## rocksalt TaC (Fm-3m), Nb replacing Ta (Nb_Ta), 1-in-16 replacement
GGA-PBEsol results
density of states within about 0.4 eV of the Fermi level: 0.311 states/eV per atom

## W3Mo2Si10 (Fmmm), (010) surface, 7.8 Å film
WC results
work function: 4.4 eV

## SnSb, (100) film, about 15 Å thick, with Si for the outermost Sn
GGA-PBEsol results
work function: 4.5 eV

## half-Heusler ScNiSb, neutral Sb antisite on the Sc site (Sb_Sc), 48-atom simulation cell
GGA-PBEsol results
theoretical widest gap near the Fermi level: 0.266 eV
theoretical gap between filled and empty levels: 0.266 eV
measured: undoped ScNiSb (F-43m): band gap 0.38 eV (Arrhenius fit of resistivity)

## As1 K1 Mg2 O3 Zn2 (Amm2)
HSE results
remark: doubtful: it includes the strain energy of another functional's geometry
energy of mixing from KZn4AsO3 and KMg4AsO3 in the P-6m2 structure: -34.87 meV/atom

## TlI (Cmcm), sheet, 3 layers
HSE06@PBE results
theoretical band gap: 2.7 eV
measured: bulk TlI (Cmcm): band gap 2.79 eV

## BiTaS2Se2 (Cm)
LDA results
density of states within about 0.2 eV of the Fermi level: 0.273 states/eV per atom

## Bi3AlO6 (R3), Ge substituting for Bi (site 3 of 3), 1 in 9
revPBE results
net spin moment of the cell: 1 μB
largest spin moment on one atom: 0.349 μB

## ZrN (P63/mmc), (10-10) surface, 11.0 Å film
GGA-PBEsol results
density of states within about 0.2 eV of the Fermi level: 0.395 states/eV per atom

## S3 Se1 Sn2 (Pmc2_1), nanosheet, N = 2 layers
HSE06@PBE results
theoretical band gap: 1.6 eV

## Al1 Fe4 Ga1 O8 (F-43m)
rSCAN results
theoretical band gap: 0.0 eV

## Mg2 O7 Zn5 (R3m), Y replacing Mg (Y_Mg) (site 2 of 2), 1-in-6 replacement
r2SCAN+rVV10 results
substitution energy: -0.2 eV

## Ga4 S1 Se2 Te1 (Cm)
rVV10 results
bulk modulus: 30 GPa

## Co (Fm-3m), neutral Co interstitial, 27-atom cell, from the pure elements
PET-OMat-S (machine-learned potential) results
formation energy: 4.6 eV

## antifluorite K2Te, neutral K monovacancy (V_K), 24-atom simulation cell
r²SCAN results
mean outward shift of the defect site's first shell of neighbours: 0.112 Å
largest shift of a host atom: 0.124 Å

## Mg2 Pd1 Zn1 (110) (P4/mmm), thickness t = 9.1 Å
GGA-PBE results
theoretical band gap: 0.0 eV

## Ba1 O6 Sn1 Sr1 Ti1 (F-43m)
r²SCAN results
remark: doubtful: it includes the strain energy of another functional's geometry
formation energy: -3.0 eV per atom

## δ′-NbN (11-20), thickness t = 4.4 Å
GGA-PBE results
density of states within about 0.2 eV of the Fermi level: 0.767 states/eV per atom

## GaAlN2 (P3m1), C substituting for N (next to 3 Al and 1 Ga), 1 in 18
GGA-PBE results
net spin moment of the cell: 1 μB
largest spin moment on one atom: 0.147 μB

## Al2 Ga3 Sb5 (R3m)
GGA-PBEsol results
lattice constant a: 4.342 Å
lattice constant c: 53.06 Å
density: 5.013 g/cm³
mean distance to the nearest neighbour: 2.652 Å
shortest distance between two atoms: 2.645 Å

## CuAu-type NiPt (110), thickness t = 3.8 Å
GGA-PBEsol results
work function: 5.5 eV

## As3 Ga2 In3 P2 (Imm2)
PET-OMat-S (machine-learned potential) results
volume: 26 Å³ per atom

## Cd1 P2 Sn1 (R3m), Te replacing P (Te_P) (next to 3 Cd and 1 Sn), Te doping level: 7.14%
GGA-PBEsol results
lattice constant a: 4.223 Å
lattice constant c: 20.25 Å
mean distance from the doped site to its 4 nearest neighbours: 2.794 Å
change in volume per atom: 2.953 %

## Au1 Cu1 Sn2 (Pnnm)
SCAN results
density of states within about 0.2 eV of the Fermi level: 0.321 states/eV per atom

## Sn2Pb3Se4Te (I4mm), neutral Pb vacancy (next to 5 Se and 1 Te), 30-atom cell, from the pure elements
GGA-PBE results
remark: doubtful: it includes the strain energy of another functional's geometry
formation energy: 1.5 eV

## Pt4 S1 Se6 Te1 (P3m1), As replacing Se (As_Se) (site 3 of 6), 1-in-24 replacement
GFN1-xTB (tight binding) results
density of states within about 0.4 eV of the Fermi level: 0.351 states/eV per atom

## Hf1 O4 Ti1 (P2_12_12)
GGA-PBE results
theoretical smallest direct gap: 2.700 eV

## Ge1 In1 O7 Sc1 Si1 (P1), neutral O self-interstitial (O_i), relative to the pure elements, supercell of 33 atoms
SevenNet-0 (machine-learned potential) results
formation energy: 1.6 eV

## Co1 Cu2 (0001) (P-3m1), thickness t = 12.7 Å
GGA-PBEsol results
remark: doubtful: it includes the strain energy of another functional's geometry
surface energy: 1.7 J/m²

## Bi1 Sb1 Se1 Te2 (P2_1/m), nanosheet, 1L
PBE+D3(BJ) results
mean distance to the nearest neighbour: 2.978 Å
height between the outermost atoms: 7.188 Å
lattice constant a: 4.208 Å
lattice constant b: 7.301 Å

## Cu5 Ni1 (C2/m)
r²SCAN results
theoretical band gap: 0.0 eV

## Se1 Sn3 Te2 (P-3m1)
GGA-PBE results
lattice constant a: 4.448 Å
lattice constant c: 10.90 Å
density: 6.140 g/cm³
mean distance to the nearest neighbour: 3.124 Å
shortest distance between two atoms: 3.057 Å